DFT results

Q: What does r2SCAN+D4 give for Nb2C (diniobium carbide) [Pnma, #62]?
A: The energy of formation is -0.6 eV/atom.
As measured, Nb2C (phase not stated) has a formation enthalpy of -186.3 kJ/mol (298 K).

Task: estimate the B3LYP result for Sr2YNbO6 (strontium yttrium niobate) [P2_1/c, #14].
Answer: volume 14 Å³/atom
Experimentally, it has a volume of 14.05 Å³/atom (293 K, diffraction).

Q: What does HSEsol give for SbF3 (antimony trifluoride) [Ama2, #40]?
A: The calculated least direct gap is 6.16 eV.

Q: What does HSE06+D3 give for ZnCr2Se4 [Fd-3m] (remark: D3 may have made this false)?
A: The spin moment of Cr is 2.94 μB.
Experimentally, it has an ordered moment of 3 μB (for Cr, 4.2 K).

Task: estimate the r2SCAN+U result for Cr2O3 [R-3c] (remark: without LO-TO splitting).
Answer: top optical phonon 678 cm-1

Task: estimate the RPBE result for Eu2O2(SO4) (europium oxysulfate) [C2/c, #15].
Answer: longitudinal speed of sound 4.56 km/s, transverse speed of sound 2.26 km/s and Debye temperature 317 K
Experimentally, it has a Debye temperature of 360 K (powder, calorimetric, common value for Y, La, Eu compounds, ±50 K).

Q: What does G₀W₀@r2SCAN, plus r2SCAN's shift by spin-orbit coupling give for cubic cesium hexabromostannate (on the r2SCAN+rVV10 structure)?
A: The calculated least direct gap is 3.50 eV.

Task: estimate the HSE06+D3 result for monoclinic nickel diphosphide [C2/c, #15] (remark: D3 may have made this false).
Answer: volume 14 Å³/atom
Measurements on it find a volume of 14.59 Å³/atom (diffraction).

Q: What does r2SCANh give for HoIr [Pm-3m, #221]?
A: The energy of formation is -1.0 eV/atom.
Experiment gives it a formation enthalpy of -161 kJ/mol (298 K, high temperature calorimetry).

Task: estimate the r2SCAN0 result for B1 lead selenide (remark: negative for an imaginary frequency, though too near zero to be told from a real one; without LO-TO splitting).
Answer: top optical phonon -11 cm-1
When it is measured, the zone-centre TO phonon is 44 cm⁻¹ (300 K).

Q: What does r2SCAN0 give for Ba3Sr2Ti5O15 [C2/m, #12]?
A: The energy of formation is -3.5 eV/atom.

Q: What does HSE06 give for CsSbSe2 [P2_1/c, #14]?
A: The calculated band gap is 2.0 eV.

Task: estimate the r2SCAN+D3 result for LiSrAl3N4 (strontium lithium nitridoaluminate) [P-1, #2].
Answer: lattice constant a 5.811 Å, lattice constant b 7.439 Å, lattice constant c 9.876 Å, cell angle α 83.57 degrees, cell angle β 76.81 degrees and cell angle γ 79.57 degrees

Task: estimate the PBE result for Na2O2 (sodium peroxide) [P-62m, #189].
Answer: energy of formation -1.1 eV/atom
Experimentally, it has a formation enthalpy of -510.9 kJ/mol (298 K).

Q: What does revPBE give for β-cobalt aluminide?
A: The net moment is 0.0 μB/atom.

Q: What does revPBE+D3 give for Cu3SbSe4 [I-42m, #121]?
A: The lattice constant a is 5.610 Å and the lattice constant c is 11.144 Å.
In the lab, Cu3SbSe4 (I-42m) shows a = 5.654 Å.

Q: What does optB88-vdW give for 3R-copper gallium oxide?
A: The volume is 11 Å³/atom.
Experimentally, CuGaO2 (R-3m) has a volume of 11.32 Å³/atom (diffraction).

Q: What does vdW-DF2 give for SrGa2S4 [Fddd]?
A: The energy of formation is -1.3 eV/atom.

Task: estimate the vdW-DF-cx result for ureyite (NaCrSi2O6).
Answer: isotropic shear modulus 72.7 GPa, isotropic Young's modulus 182 GPa, isotropic Poisson's ratio 0.251, elastic constant C11 224 GPa, elastic constant C12 89.8 GPa and elastic constant C13 58.1 GPa

Q: What does MS2 give for Li (lithium metal) [Im-3m, #229]?
A: The volume is 20 Å³/atom.
In the lab, Li (Im-3m) shows a volume of 21.61 Å³/atom (293 K, diffraction).

Task: estimate the RPBE result for GdAlO3 perovskite [Pnma] (remark: in its own antiferromagnetic order).
Answer: net moment 0.0 μB/atom

Task: estimate the r2SCAN0 result for villiaumite (sodium fluoride).
Answer: isotropic shear modulus 37.0 GPa, isotropic Young's modulus 91.3 GPa, isotropic Poisson's ratio 0.233, elastic constant C11 124 GPa, elastic constant C12 23.5 GPa and elastic constant C13 23.5 GPa
As measured, NaF (Fm-3m) has a shear modulus of 31 GPa (polycrystal, 298 K), a Young's modulus of 76 GPa, a Poisson's ratio of 0.236 (isotropic average of measured elastic constants), a C11 of 97.1 GPa (villiaumite, single crystal, 298 K) and a C12 of 24.3 GPa (295 K).

Task: estimate the BLYP result for B2 cesium bromide.
Answer: calculated least direct gap 4.02 eV
Measurements on it find a band gap of 7.3 eV.

Task: estimate the optB88-vdW result for K3SmGa3B12S12I [P6_322, #182].
Answer: lattice constant a 12.867 Å and lattice constant c 9.352 Å
When K3SmGa3B12S12I (P6322) is measured, a = 12.921, c = 9.318 Å (293 K, diffraction).

Task: estimate the B3LYP result for Ni2B (dinickel boride) [I4/mcm, #140].
Answer: lattice constant a 4.946 Å and lattice constant c 4.338 Å
Measurements on it find a = 4.99, c = 4.245 Å (CuAl2 type (C16), X-ray diffraction).

Task: estimate the r2SCAN+D4 result for rock-salt europium selenide.
Answer: energy of formation -2.3 eV/atom
Measurements on it find a formation enthalpy of -450.4 kJ/mol, or -2.334 eV/atom (298 K).

Q: What does rev-vdW-DF2 give for fluorite-type SrCl2 [Fm-3m]?
A: The lattice constant a is 6.959 Å.
When SrCl2 (Fm-3m) is measured, a = 6.99 Å (CaF2 type).

Task: estimate the B3LYP result for spinel silver molybdate (remark: the highest polar mode's).
Answer: TO phonon at Γ 778 cm⁻¹

Q: What does RPBE give for YNiAl2 [Cmcm, #63]?
A: The volume is 18 Å³/atom.

Task: estimate the BEEF-vdW result for Cs2AgBiCl6 double perovskite [Fm-3m].
Answer: isotropic shear modulus 7.72 GPa, isotropic Young's modulus 20.6 GPa, isotropic Poisson's ratio 0.334, elastic constant C11 30.2 GPa, elastic constant C12 16.0 GPa and elastic constant C13 16.0 GPa
When it is measured, the C11 is 42.8 GPa (single crystal, 293 K, Brillouin light scattering) and the C12 is 21.2 GPa (single crystal, 293 K, Brillouin light scattering).

Task: estimate the revPBE result for ilmenite sodium bismuthate [R-3, #148].
Answer: calculated least direct gap 1.25 eV

Task: estimate the revPBE result for ZrSe3 (zirconium triselenide) [P2_1/m, #11] (remark: of the electrons alone, at long wavelengths).
Answer: refractive index 2.65 and birefringence 1.30